Calculated properties

hcp Fe / DFT-r2SCAN (remark: doubtful) / electronic DOS in a window of about ±0.2 eV centered on the Fermi energy: 1.175 states/eV per atom / average band velocity magnitude at E_F: 3.813 10⁵ m/s
Au₂Ga₃Al₃ in P-4m2, tetragonal / DFT-PBEsol / electronic DOS in a window of about ±0.2 eV centered on the Fermi energy: 0.345 states/eV per atom
SiC in P6₃/mmc, hexagonal / DFT-r2SCAN / electronic DOS in a window of about ±0.2 eV centered on the Fermi energy: 0.093 states/eV per atom
Ni3Au3Sn2 in R-3m, +2% biaxial strain in the (10-10) plane / r²SCAN+rVV10 / electronic DOS in a window of about ±0.2 eV centered on the Fermi energy: 0.435 states/eV per atom
hcp Ag in P63/mmc, +0.5% uniaxial strain along [0001] / DFT-PBEsol / electronic DOS in a window of about ±0.2 eV centered on the Fermi energy: 0.296 states/eV per atom
Fe₂Pt₃PdNi₂ in Pmm2, orthorhombic, -2.4% uniaxial strain along [001], other dimensions held / DFT (LDA) / electronic DOS in a window of about ±0.2 eV centered on the Fermi energy: 0.972 states/eV per atom / spin polarisation of the electronic states near the Fermi level: -52.89 % / largest local magnetic moment (spin contribution): 3.085 Bohr magnetons
TaN in P6₃/mmc, hexagonal / SCAN / electronic DOS in a window of about ±0.2 eV centered on the Fermi energy: 0.150 states/eV per atom / average band velocity magnitude at E_F: 4.069 10⁵ m/s
Fe7Ru in P-6m2, at 4 GPa / DFT-r2SCAN (remark: doubtful) / electronic DOS in a window of about ±0.2 eV centered on the Fermi energy: 1.057 states/eV per atom
GaAlNAs in R3m, rhombohedral, +1% uniaxial strain along [0001], other dimensions held / PBE+D3(BJ) / electronic DOS in a window of about ±0.2 eV centered on the Fermi energy: 0.160 states/eV per atom / average band velocity magnitude at E_F: 4.906 10⁵ m/s
Pb2NbSnO6 in P4/mmm / AM05 / electronic DOS in a window of about ±0.2 eV centered on the Fermi energy: 0.391 states/eV per atom
Na4SrCS in P-6m2 / DFT-PBE / electronic DOS in a window of about ±0.2 eV centered on the Fermi energy: 0.183 states/eV per atom
CdSnS₃ in R32, rhombohedral / DFT (LDA) (remark: doubtful: the k-mesh, or the interpolation on it, may be too coarse) / electronic DOS in a window of about ±0.2 eV centered on the Fermi energy: 0.026 states/eV per atom
BaMn₂As₂ in I4/mmm, tetragonal, +2% biaxial strain in the (110) plane / DFT-PBEsol / electronic DOS in a window of about ±0.2 eV centered on the Fermi energy: 0.186 states/eV per atom / largest local magnetic moment (spin contribution): 3.150 Bohr magnetons / strain energy per atom: 5.435 meV atom⁻¹ / avg. in-plane stress (+ = tension): 2.026 GPa; vs measured: unstrained BaMn2As2 (tetragonal ThCr2Si2-type, I4/mmm): ordered moment = 3.88 μB (for Mn, 10 K, neutron powder diffraction)
NbOS in Cmmm, orthorhombic, at 3 GPa / DFT (LDA) / electronic DOS in a window of about ±0.2 eV centered on the Fermi energy: 0.514 states/eV per atom
AuBe5-type LuCu₅ / DFT-PBEsol / electronic DOS in a window of about ±0.2 eV centered on the Fermi energy: 0.541 states/eV per atom
FeMoPPb in Pm, monoclinic / DFT-r2SCAN / electronic DOS in a window of about ±0.2 eV centered on the Fermi energy: 0.669 states/eV per atom / spin polarisation of the electronic states near the Fermi level: -18.29 % / largest local magnetic moment (spin contribution): 1.871 Bohr magnetons
Lu₂RhCoC₂ in Pmmm, orthorhombic / DFT-PBE / electronic DOS in a window of about ±0.2 eV centered on the Fermi energy: 0.569 states/eV per atom
CoPd₂Pt in P2/m, monoclinic, on the lattice of CoPd2Ni / DFT-r2SCAN / electronic DOS in a window of about ±0.2 eV centered on the Fermi energy: 0.764 states/eV per atom / average band velocity magnitude at E_F: 4.056 10⁵ m/s / spin polarisation of the electronic states near the Fermi level: -43.05 % / largest local magnetic moment (spin contribution): 2.135 Bohr magnetons
Ta₂CGe in R-3m, rhombohedral / DFT-r2SCAN / electronic DOS in a window of about ±0.2 eV centered on the Fermi energy: 0.557 states/eV per atom / average band velocity magnitude at E_F: 5.828 10⁵ m/s
K₂AgCoF₆ in Fm-3m, cubic / DFT-r2SCAN / electronic DOS in a window of about ±0.2 eV centered on the Fermi energy: 0.965 states/eV per atom / spin polarisation of the electronic states near the Fermi level: -69.36 % / largest local magnetic moment (spin contribution): 3.013 Bohr magnetons
SnReSSe3 in P3m1 / PBE+D3(BJ) / electronic DOS in a window of about ±0.2 eV centered on the Fermi energy: 0.554 states/eV per atom
W₂MoCrN₄ in P-3m1, trigonal, -2% uniaxial strain along [0001] / r²SCAN+rVV10 (remark: doubtful: the average over energy may be far from the value at the Fermi level itself, and can even change the other way) / electronic DOS in a window of about ±0.2 eV centered on the Fermi energy: 0.429 states/eV per atom
TiMoN in I-4m2, tetragonal, +1% uniaxial strain along [001] / DFT (LDA) / electronic DOS in a window of about ±0.2 eV centered on the Fermi energy: 0.511 states/eV per atom / strain energy per atom: 0.875 meV atom⁻¹ / axial stress under uniaxial loading (tensile positive): 2.428 GPa
MgAu₂Al in P6₃/mmc, hexagonal / DFT-PBE (remark: doubtful: the k-mesh, or the interpolation on it, may be too coarse) / electronic DOS in a window of about ±0.2 eV centered on the Fermi energy: 0.219 states/eV per atom